DFT results

* rhombohedral ordered Sn0.2Si0.8C in R3m, no. 160: SCAN mean electron effective mass 0.30 electron masses
* monoclinic ordered Sc0.25In0.25Al0.5N in Pm, no. 6: MACE-MPA-0 (machine-learned potential) shear modulus (Hill average) 68.63 GPa, Young's modulus (Hill average) 178.2 GPa, Poisson's ratio (Hill average) 0.298, longitudinal speed of sound in a polycrystal 7.374 km/s, transverse speed of sound in a polycrystal 3.952 km/s, elastic Debye temperature 562.6 K
* Fe in I4/mmm: GGA-PBE volume 10.8 Å³ per atom [measured: Fe (Im-3m): volume = 11.84 Å³/atom (diffraction)]
* 2H-ScCuO2 in P6_3/mmc, no. 194, (0001) in-plane biaxial strain of +1.6%: GGA-PBE (remark: without LO-TO splitting) highest zone-center phonon frequency 708 cm⁻¹
* rhombohedral ordered Ge0.75Si0.25O2 in R-3, no. 148, (0001) in-plane biaxial strain of +1.2%: GGA-PBEsol hole mass (harmonic mean over directions) 0.659 m_e, energy relative to the unstrained cell 4.257 meV/atom, mean in-plane stress, positive in tension 6.923 GPa
* WMoN2 in Cm: DFT-LDA volume 9.8 Å³ per atom
* tetragonal K2ZrWS6 in P4/mmm, no. 123: PET-MAD-S 1.6 (machine-learned potential) bulk modulus 79 GPa
* monoclinic ZrHf2N4 in Pm, no. 6: PET-OMat-S (machine-learned potential) formation energy -1.60 eV per atom
* ZrGa3 in Pm-3m: DFT-LDA lowest optical phonon at the zone centre (negative if imaginary) 123.6 cm⁻¹
* AuAg7InSn in Pm, -0.8% uniaxial strain along [001]: SevenNet-0 (machine-learned potential) energy relative to the unstrained cell 0.213 meV/atom, uniaxial stress, positive in tension -0.443 GPa
* rock salt CrN: GGA-PBE (remark: not the ground state) density of states within about 0.2 eV of the Fermi level 1.218 states/eV per atom, mean Fermi velocity 2.344 10⁵ m/s, spin polarisation near the Fermi level 62.27 %, largest spin moment on one atom 1.891 μB [measured: ordered moment = 2.4 μB (for Cr, in the orthorhombic phase below the Néel point, by neutron diffraction)]
* Al3P2As in P3m1, -0.75% uniaxial strain along [0001]: MS2 energy relative to the unstrained cell 0.592 meV/atom, uniaxial stress, positive in tension -1.165 GPa
* rock-salt ZrC in Fm-3m: PET-OMAD-S (machine-learned potential) (remark: without LO-TO splitting) highest zone-center phonon frequency 395 cm⁻¹ [measured: zone-centre TO phonon = 13 THz (zone-centre optical mode, TO and LO not distinguished)]
* low clinoenstatite MgSiO3, (010) in-plane biaxial strain of +0.8%: rigid-ion Morse (force field) volume 10.8 Å³ per atom [measured: unstrained MgSiO3 (P21/c): volume = 10.46 Å³/atom (diffraction)]
* cubic double perovskite Sr2CaWO6, at 6 GPa: vdW-DF-cx volume 13.5 Å³ per atom [measured: Sr2CaWO6 (P21/c) at ambient pressure: volume = 13.84 Å³/atom (293 K, diffraction)]
* trigonal Si4Ge2CSn in P3m1, no. 156, ordered P3m1 structure with 8% unlike-atom pairs: GGA-PBEsol density of states within about 0.4 eV of the Fermi level 0.179 states/eV per atom, energy relative to the P3m1 order with 31% unlike pairs -54.19 meV/atom
* cubic ReO3 in Pm-3m, no. 221, +2% [001] uniaxial strain, lateral dimensions fixed: r²SCAN mean Fermi velocity 8.566 10⁵ m/s, energy relative to the unstrained cell 9.626 meV/atom, uniaxial stress, positive in tension 11.73 GPa
* orthorhombic PbSi2C3 in Imm2, no. 44, [010] axis strained uniaxially by +2.4%: GGA-PBEsol calculated smallest direct gap 0.331 eV
* cubic perovskite BaTiO3, +1.5% biaxial strain in (001), no Poisson relaxation: GW (G0W0@LDA) calculated band gap 2.99 eV [measured: unstrained BaTiO3 (Pm-3m): band gap = 3.41 eV (thermal gap from high-temperature equilibrium conductivity (above 600 C), conductivity minimum vs PO2)]
* cubic ordered Cd0.75Zn0.25S in P-43m, no. 215: HSE06@PBE calculated band gap 2.28 eV
* Hf2NbMoN4 in P-6m2, +1% biaxial strain in the (0001) plane, other dimensions held: GGA-PBEsol mean distance to the nearest neighbour 2.209 Å, shortest distance from Nb to its first shell of neighbours 2.204 Å, longest distance from Nb to its first shell of neighbours 2.204 Å
* tetragonal Pt3Zn2Al in P4/mmm, no. 123, in the Ni3Zn2Al lattice: PW91 (remark: doubtful: the k-mesh, or the interpolation on it, may be too coarse) density of states within about 0.2 eV of the Fermi level 0.248 states/eV per atom
* trigonal CdGe2Cl6 in P-3m1, no. 164: DFT-LDA elastic constant C33 29.16 GPa, elastic constant C44 8.76 GPa, Poisson's ratio (Hill average) 0.301
* orthorhombic MnZn3 in Cmmm, no. 65, in the MnCu3 lattice: GGA-PBEsol net magnetic moment 0.49 μB per atom